First-principles data

InGaZnO4 (IGZO) (space group No. 160) (-3% axial strain along [11-20] at fixed cross-section) was studied in DFT (PBEsol), where its average electron effective mass equals 0.20 m_0. As measured, unstrained InGaZnO4 (amorphous) has an electron mass of 0.34 m_e.
Within rSCAN, HfGeO4 (hafnium germanate) (space group No. 12) is found to have an average electron effective mass of 0.48 m_0.
Within DFT (PBE), Sc5InN6 (space group P2/m) (+2.4% biaxial strain in the (001) plane) is found to have an average electron effective mass of 0.30 m_0.
Within r2SCAN meta-GGA, CsKH6HfO6 (space group No. 146) is found to have an average electron effective mass of 0.46 m_0.
Al3As2Sb (space group No. 21) was studied in DFT (PBE), where its average electron effective mass equals 0.13 m_0.
WMo3O12 (space group No. 6) was studied in r²SCAN+rVV10, where its average electron effective mass equals 0.95 m_0.
Within rev-vdW-DF2, MgZn2O3 (space group No. 156) (at a pressure of 8 GPa) is found to have an average electron effective mass of 0.22 m_0.
BaSrZrTiO6 (space group No. 25) (+0.75% uniaxial strain parallel to [001]) was studied in DFT (PBE), where its average electron effective mass equals 0.67 m_0.
Al8Te2Se3S3 (space group No. 8) ((100) in-plane biaxial strain of -2.25%, no out-of-plane cell relaxation) was studied in rev-vdW-DF2, where its average electron effective mass equals 0.44 m_0.
Zn2SnO4 (space group Pbam) (+0.5% biaxial strain in the (001) plane) was studied in r2SCAN meta-GGA, where its average electron effective mass equals 0.21 m_0. In experiments on unstrained Zn2SnO4 (Fd-3m), the electron mass is 0.23 m_e.
Within DFT (PBEsol), BeZn2S2Se (space group No. 156) is found to have an average electron effective mass of 0.19 m_0.
Ga3Al2PAs4 (space group No. 160) was studied in DFT (PBE), where its average electron effective mass equals 0.06 m_0.
Within DFT (PBE), ScAl3O6 (space group No. 146) is found to have an average electron effective mass of 0.80 m_0.
Sn2GeSiO8 (space group No. 6) ((001) in-plane biaxial strain of +3%, no out-of-plane cell relaxation) was studied in DFT (PBEsol), where its average electron effective mass equals 0.19 m_0.
MgZnO2 (space group No. 156) ((10-10) in-plane biaxial strain of -3%, no out-of-plane cell relaxation) was studied in DFT (PBEsol), where its average electron effective mass equals 0.31 m_0.
Within DFT (PBEsol), Zn2InGaO5 (space group No. 194) ((0001) in-plane biaxial strain of +3%, no out-of-plane cell relaxation) is found to have an average electron effective mass of 0.17 m_0. In experiments on unstrained Zn2InGaO5 (P63/mmc), the electron mass is 0.2 m_e (Seebeck coefficient against carrier density).